Compound & Space group & Case & experiment & Functional & Remark & Result \\
\hline
TaRu5Si4 & - & (101) slab, about 9 Å thick (on the ordered crystal's own axes), with Ir for the outermost Ru & - & MS1 & - & density of states within about 0.2 eV of the Fermi level 0.340 states/eV per atom \\
Ge2Si3(100) & C2/c, No. 15 & 8.7 Å film, hydrogen-capped & - & PBEsol & - & ionization potential 4.98 eV \\
Ba2Cu2SSe2 & C2/m, No. 12 & Pb incorporated on the Cu sublattice, 1 in 8 & - & PBEsol & - & calculated widest gap near the Fermi level 0.672 eV; calculated gap between filled and empty levels 0.000 eV \\
Cs3LaI6 & P42/m, No. 84 & Se incorporated on the I sublattice (5-fold site), 1 in 24 & - & PBEsol & - & net spin moment of the cell 1 μB; largest spin moment on one atom 0.532 μB \\
NiSi & Pmmn, No. 59 & C incorporated on the Si sublattice, 1 in 16 & - & GAM & doubtful: it relaxed to a cell whose proportions differ from the given one's by over 8% & substitution energy 5.65 eV \\
CuAlSeTe & I212121, No. 24 & neutral Se vacancy defect, 32-atom cell & - & r2SCAN & - & mean outward shift of the defect site's first shell of neighbours 0.147 Å; largest shift of a host atom 0.751 Å \\
Ba5La3S8 & R-3m & Br substituting for S (next to 4 Ba and 2 La), 1 in 16 & - & PBEsol & - & substitution energy 0.92 eV \\
HfNi2Si2 & I4/mmm, No. 139 & - & - & r2SCAN & - & lattice constant a 3.722 Å; lattice constant c 9.606 Å \\
Zr2Cu2GeSiP2 & P-4m2 & neutral Ge-on-Si antisite, 32-atom cell, from the pure elements & - & PBEsol & - & formation energy 0.14 eV \\
MnP-type PdSi & Pnma, No. 62 & Cd incorporated on the Pd sublattice, 1 in 16 & - & r2SCAN & - & substitution energy 2.79 eV \\
NbSi2C3(010) & Imm2, No. 44 & 9.7 Å film & - & r2SCAN & - & surface energy 1.88 J/m² \\
Mg8Rh2Au(001) & C2/m, No. 12 & 6.2 Å film & - & PBEsol & - & work function 3.38 eV \\
cubic ZnO2 & - & Zr incorporated on the Zn sublattice, 1 in 16 & ZnO2 (Pa-3): band gap 4.6 eV (nanostructure, optical absorption) & r2SCAN & - & calculated widest gap near the Fermi level 0.736 eV; calculated gap between filled and empty levels 0.315 eV \\
Al2Mo3W2 & R-3m, No. 166 & - & - & PBEsol & - & volume 15.3 Å³ per atom \\
Mg3TiRh4 & R-3m & (10-10) surface, 6.3 Å film & - & PBEsol & - & surface energy 2.12 J/m² \\
ZrWMo2S8 & P-6m2 & Re substituting for Mo, 1 in 6 & - & OFR2 & doubtful: it includes the strain energy of another functional's geometry & substitution energy 1.67 eV \\
CaRh2GaGe & I4mm & neutral Rh vacancy, 25-atom cell & - & r2SCAN+rVV10 & - & density of states within about 0.4 eV of the Fermi level 0.450 states/eV per atom \\
1T-HfTe2 & - & Ni incorporated on the Hf sublattice, 1 in 9 & - & HSE06 & - & density of states within about 0.4 eV of the Fermi level 0.218 states/eV per atom \\
Rb2SrCaAs2 & P-4m2 & Sb substituting for As, 1 in 8 & - & HSE06 & - & calculated widest gap near the Fermi level 1.733 eV; calculated gap between filled and empty levels 1.733 eV \\
In3GaSe2S2 & P3m1 & As substituting for S (site 4 of 4), 1 in 12 & - & RS-DDH & - & calculated widest gap near the Fermi level 0.670 eV; calculated gap between filled and empty levels 0.368 eV; net spin moment of the cell 1 μB; largest spin moment on one atom 0.256 μB \\
HfTiRu & Cmcm, No. 63 & - & - & LAK & - & calculated band gap 0.00 eV \\
Ga7P2As2Sb3 & P1 & - & - & LC-ωPBE+SOC & - & calculated widest gap near the Fermi level 5.080 eV; calculated gap between filled and empty levels 5.080 eV \\
Ca3Ag2 & P4/mbm & (100) surface, 4.0 Å film & - & HSE12s+SOC & - & calculated band gap 0.00 eV \\
CdIn2O4 & I41/amd, No. 141 & Pd incorporated on the In sublattice, 1 in 8 & - & PBEsol+DMFT & - & largest lasting moment of a d shell in the paramagnet 0.756 μB; largest instantaneous moment of a d shell 1.188 μB \\
In7GaP4As4 & Pmm2, No. 25 & - & - & HSE06 & - & calculated widest gap near the Fermi level 0.911 eV; calculated gap between filled and empty levels 0.911 eV \\
BaSrPdAg & F-43m, No. 216 & neutral Ag vacancy defect, 32-atom cell & - & r2SCAN & - & mean outward shift of the defect site's first shell of neighbours -0.019 Å; largest shift of a host atom 0.101 Å \\
Ba5V5O14 & P-3m1, No. 164 & F incorporated on the O sublattice (2-fold site), 1 in 14 & - & OFR2 & - & density of states within about 0.4 eV of the Fermi level 0.429 states/eV per atom; spin polarisation near the Fermi level 44.11 %; net spin moment of the cell 6.367 μB; largest spin moment on one atom 1.941 μB \\
AgInSe2 & Pna21 & (010) surface, 12.8 Å film & - & HSEsol & - & electron affinity 4.54 eV \\
MgCdZnO3 & C2/m, No. 12 & - & - & r2SCAN & - & lattice constant a 13.78 Å; lattice constant b 3.088 Å; lattice constant c 6.254 Å; β of the conventional cell 103.2 ° \\
Nb5MoSn2 & P-4m2, No. 115 & - & - & PET-OMAD-S (machine-learned potential) & - & volume 17.8 Å³ per atom \\
Mg3PdCu(100) & Cmcm, No. 63 & 8.9 Å film & - & r2SCAN & - & density of states within about 0.2 eV of the Fermi level 0.389 states/eV per atom \\
Au2Sn3 & R-3c & (10-11) surface, 11.7 Å film & - & HSEsol+SOC & - & calculated band gap 0.00 eV \\